Simulation summary

formula, space group, case, theory, remark, ionisation energy [eV], expt.
In2S3, R-3, "(11-20) facet, 12.9 Å thick film", r2SCAN, -, 6.87, -
3C-SiC, -, "(110) facet, hydrogen-terminated film, 10.8 Å thick", PBE+D3(BJ), -, 5.10, -
scheelite HfGeO4, -, "(001) facet, 7.9 Å thick film", PBEsol, -, 7.55, -
YSc5N6, Cmmm, "(010) facet, 20.4 Å thick film", r2SCAN, -, 3.96, -
Sb2Se2Te, R3m, "sheet, 1 layer", LDA, doubtful, 5.19, -
CdHgZnTe3, Imm2, "(100) facet, 4.5 Å thick film", HSE06@PBE, -, 5.59, -
SiMoN2H4, Amm2, "isolated sheet, 1-layer slab", rev-vdW-DF2, -, 6.50, -
CuPt-ordered InGaSb2, -, "(11-20) facet, 8.9 Å thick film", PBEsol, -, 4.59, -
SnS2, Fd-3m, "(001) facet, 10.4 Å thick film", r2SCAN, -, 6.21, "SnS2 (2H polytype, hexagonal layered, P-3m1): ionisation energy = 6.44 eV (single crystal, (001) face, 300 K, XPS valence band and secondary electron cut-off)"
NaH, Fm-3m, "(001) facet, 7.2 Å thick film", PBEsol, -, 4.11, -
LiAgReI6, R3, "isolated sheet, 1-layer slab", LDA, -, 5.80, -
BeZnO2, P3m1, "(11-20) facet, 4.5 Å thick film", LDA, -, 6.53, -
Mg2SSe, P3m1, "(11-20) facet, 6.2 Å thick film", PBE, -, 6.00, -
SnGeBi4Te8, C2/m, "isolated sheet, 1-layer slab", rev-vdW-DF2, -, 5.15, -
α-Sb2Te3, -, "isolated sheet, 1-layer slab", r2SCAN, -, 5.08, -
Hf2ZrSe6, C2/m, "isolated sheet, 1-layer slab", LDA, -, 5.73, -